Task: estimate the optB88-vdW result for ZnPbAs2 (space group I-42d) (at 2 GPa).
Answer: DOS near E_F (about ±0.2 eV) 0.078 states/eV per atom

Task: estimate the SevenNet-0 (machine-learned potential) result for Fe3Ge3HfRu3Ti2 (space group Imm2).
Answer: bulk modulus B_0 179 GPa

Task: estimate the HSE result for Nb3Pd (space group Cmmm) (remark: doubtful: it includes the strain energy of another functional's geometry).
Answer: energy per atom referenced to the Pm-3n structure -4.96 meV atom⁻¹

Task: estimate the GGA-PBEsol result for body-centered tetragonal In (+1.5% biaxial strain in the (100) plane).
Answer: DOS near E_F (about ±0.2 eV) 0.420 states/eV per atom, ⟨v_F⟩ 15.72 10⁵ m/s, direction-averaged Drude plasma frequency 10.41 eV, ⟨ρλ⟩ (orientational average) 7.326 10⁻¹⁶ Ω m² and mean in-plane stress (negative in compression) 1.135 GPa
Experimentally, unstrained In (I4/mmm) has a plasma energy of 10.9 eV (unrestricted Drude plus two-Lorentz fit).

Q: What does HISS give for Pd3Cu2Ag (space group P-3m1)?
A: The DOS near E_F (about ±0.4 eV) is 0.223 states/eV per atom, the max. Γ phonon freq. (computed cell) is 222.1 cm-1 and the formation energy referenced to the Pm-3m phases of PdCu and PdAg is 33.93 meV atom⁻¹.

Task: estimate the LDA result for Cu3Au-type Pt3Ti (on the lattice of HfPt3) (remark: without LO-TO splitting).
Answer: highest Γ-point phonon frequency 149 cm-1

Q: What does HISS give for ilmenite-type Cl3MnNa?
A: The calculated E_g is 6.05 eV.

Q: What does HSE give for AgAlAu2 (space group Immm)?
A: The softest optical mode frequency at q = 0 (negative if unstable) is 76.53 cm-1.

Task: estimate the r²SCAN result for 1T-Se2Ti (+1.2% uniaxial strain along [1-100]).
Answer: DOS near E_F (about ±0.2 eV) 0.227 states/eV per atom and ⟨v_F⟩ 3.106 10⁵ m/s

Task: estimate the LDA result for SeSn (space group P63mc).
Answer: softest optical mode frequency at q = 0 (negative if unstable) 22.53 cm-1

Q: What does HSE give for MoNb2Ta4 (space group Cmmm)?
A: The DOS near E_F (about ±0.4 eV) is 0.668 states/eV per atom, the modulus of rigidity (Hill average) is 55.79 GPa, the E_Hill is 153.5 GPa, the formation energy referenced to the P6/mmm phases of Ta4Nb3 and Ta4Mo3 is -11.36 meV atom⁻¹, the ν_VRH is 0.375 and the longitudinal sound speed in the polycrystalline material is 4.597 km/s.

Q: What does optB86b-vdW give for GaIn3Se4 (space group Cmcm) (remark: doubtful: it includes the strain energy of another functional's geometry)?
A: The heat of formation is -0.46 eV atom⁻¹.

Task: estimate the PET-MAD-S 1.6 (machine-learned potential) result for As3Mg3W (space group Cmcm).
Answer: softest optical mode frequency at q = 0 (negative if unstable) -87.76 cm-1

Q: What does GGA-PBEsol give for CuIr2Mg6 (space group P-3m1)?
A: The heat of formation is -0.19 eV atom⁻¹.

Q: What does HSE give for CsCdTlCl6 (space group P312) (+1.5% biaxial strain in the (0001) plane, other dimensions held)?
A: The calculated E_g is 3.40 eV.

Q: What does HSE03 give for PSiTa (space group P4/nmm) (remark: without LO-TO splitting)?
A: The highest Γ-point phonon frequency is 470 cm-1.